DFT results

When FeO2 (P1) is measured, the volume is 14.21 Å³/atom (diffraction). With r2SCAN, we obtain for FeO2 (Pbca) a volume of 9.0 A^3/atom.